Crystal  Symmetry  Method  Result  experiment
intermetallic Ti₂Nb₃Ga₃  P6₃/mcm, #193  r²SCAN  average volume per atom 16 Å3/atom  -
Na₂CdO₂ (sodium cadmium oxide)  Pbcn, #60  r²SCAN  average volume per atom 15 Å3/atom  -
CsCaCl₃ (cesium calcium chloride)  I4/mcm, #140  a fit to the RPA's screening (on r2SCAN's bands)  range-separation parameter μ 1.26 Å⁻¹  -
Rb₂PdS₆ (rubidium palladium sulfide)  C2/m, #12  r2SCAN+rVV10  E_form -0.6 eV per atom  -
Rb₂MnPdF₆ (rubidium manganese palladium fluoride)  P4/mmm, #123  r2SCAN+U  computed minimum direct energy gap 1.82 eV  -
Mg₂CdAs₂ (magnesium cadmium arsenide)  Pm, #6  r2SCAN+rVV10  computed E_gap 0.6 eV  -
Fe2OF3  P21  r2SCAN+U  computed E_gap 1.5 eV  -
KCdSb (potassium cadmium antimonide)  P4/nmm, #129  PBE  average volume per atom 33 Å3/atom  -
Pd₂ZnAs (palladium zinc arsenide)  Cmcm, #63  r²SCAN  K_0 139 GPa  -
VO₂ (vanadium oxide)  Pbcn, #60  r²SCAN  average volume per atom 10 Å3/atom  VO2 (P21/c): volume 9.84 Å³/atom (diffraction)
LiFeTe₂ (lithium iron telluride)  I4̄2d, #122  r²SCAN  average volume per atom 29 Å3/atom  -
Na₂MnNiP₂ (sodium manganese nickel phosphide)  P4/nmm, #129  r²SCAN  total magnetic moment per atom 0.0 Bohr magnetons per atom  -
NbCs₂SCl₅  I4mm, #107  PBE  total magnetic moment per atom 0.0 Bohr magnetons per atom  -
CaCr₃O₄ (calcium chromium oxide)  Pm3̄n, #223  PBE  average volume per atom 11 Å3/atom  -
ZrIrB  P-62m  r²SCAN  average volume per atom 14 Å3/atom  -
YSbOI  R3m, #160  r²SCAN  average volume per atom 28 Å3/atom  -